Calculated properties

DFT (r2SCAN) gives Ta5Ge3C [P63/mcm] a volume per atom of 15.1 Å³ per atom. DFT (r2SCAN) predicts that Cu₂LaZn [P6₃/mmc, no. 194] has a volume per atom of 19.3 Å³ per atom. DFT (r2SCAN) gives Ba₃Ga₂Pd₂ [Immm, no. 71] a volume per atom of 30.0 Å³ per atom. r²SCAN+rVV10 gives K₃RbS₂ [Pmc2₁, no. 26] a volume per atom of 30.8 Å³ per atom. DFT (r2SCAN) gives BiO₆RhSr [P3̄1c, no. 163] a volume per atom of 14.9 Å³ per atom. Measurements on CaSi (Cmcm) find a volume of 24.22 Å³/atom (diffraction). DFT (r2SCAN) predicts that CaSi [Pnma, no. 62] has a volume per atom of 23.7 Å³ per atom. r²SCAN+rVV10 predicts that TlScGeCl6 [P312] has a volume per atom of 29.0 Å³ per atom. DFT (r2SCAN) gives BaCu₃O₆Sr₂ [P4/mmm, no. 123] a volume per atom of 14.9 Å³ per atom. DFT (r2SCAN) predicts that SnY₂ [Pnma, no. 62] has a volume per atom of 28.3 Å³ per atom. DFT (r2SCAN) predicts that In₅Ru₂Y₄ [P2/m, no. 10] has a volume per atom of 24.1 Å³ per atom. DFT (r2SCAN) gives AlF₆Zn [R3̄, no. 148] a volume per atom of 11.0 Å³ per atom. DFT (r2SCAN) predicts that Ca₂CuGe₂Si [Fmmm, no. 69] has a volume per atom of 21.0 Å³ per atom. r²SCAN+rVV10 gives Br₈Na₂SrTh [P2/m, no. 10] a volume per atom of 34.3 Å³ per atom. r²SCAN+rVV10 predicts that Ag₂Cl₆PdRb₂ [C2/m, no. 12] has a volume per atom of 26.2 Å³ per atom. r²SCAN+rVV10 predicts that Ra₂Se₂Te [I4/mmm, no. 139] has a volume per atom of 36.4 Å³ per atom. r²SCAN+rVV10 predicts that K₂PbPuTe₄ [P2/m, no. 10] has a volume per atom of 36.7 Å³ per atom. r²SCAN+rVV10 predicts that BaAu2Bi2 [P4/nmm] has a volume per atom of 28.6 Å³ per atom. DFT (r2SCAN) predicts that IrMgY [P6̄2m, no. 189] has a volume per atom of 20.4 Å³ per atom. DFT (r2SCAN) predicts that AlMgRh₂ [Fm3̄m, no. 225] has a volume per atom of 13.8 Å³ per atom. DFT (r2SCAN) gives HfNiSc [Pnma, no. 62] a volume per atom of 18.5 Å³ per atom. DFT (r2SCAN) gives Au₄SbSn [C2/m, no. 12] a volume per atom of 21.2 Å³ per atom. r²SCAN+rVV10 gives Br₄CuLa [C2/c, no. 15] a volume per atom of 29.2 Å³ per atom. DFT (r2SCAN) gives CaO₄Pd₂ [I4₁/a, no. 88] a volume per atom of 12.1 Å³ per atom. r²SCAN+rVV10 gives Ba₈GaN₂ [C2/m, no. 12] a volume per atom of 51.5 Å³ per atom. DFT (r2SCAN) gives Fe₄Hf₃V [P4/mmm, no. 123] a volume per atom of 15.0 Å³ per atom. r²SCAN+rVV10 predicts that Br₅ClCs₂Ta [I4mm, no. 107] has a volume per atom of 33.5 Å³ per atom. DFT (r2SCAN) gives CaMg₄Pd₂ [P4₂/mnm, no. 136] a volume per atom of 21.0 Å³ per atom. r²SCAN+U gives Br₆In₂PuRb [R3, no. 146] a volume per atom of 40.7 Å³ per atom. DFT (r2SCAN) gives Ca3PaPu2N6 [C2/m] a volume per atom of 15.4 Å³ per atom. DFT (r2SCAN) gives CoLaMg₄ [Pmma, no. 51] a volume per atom of 22.7 Å³ per atom. DFT (r2SCAN) predicts that Au₂Ge₄La₃ [C2/m, no. 12] has a volume per atom of 23.9 Å³ per atom. r²SCAN+U gives Li₄MnO₆Zn [C2, no. 5] a volume per atom of 8.5 Å³ per atom.